compound	space group	system	method	computed lowest direct band-gap energy E<sub>dir</sub> [eV]	experiment
AlH3	R-3c	at 4.5 GPa	HSE06@PBE	4.122	AlH3 (R-3c) at ambient pressure: optical gap 3.72 eV (powder, UV-vis diffuse reflectance absorption edge)
Sn2S3Se	P3m1	+1% biaxial strain in the (0001) plane	GW (G0W0@PBE)	1.743	-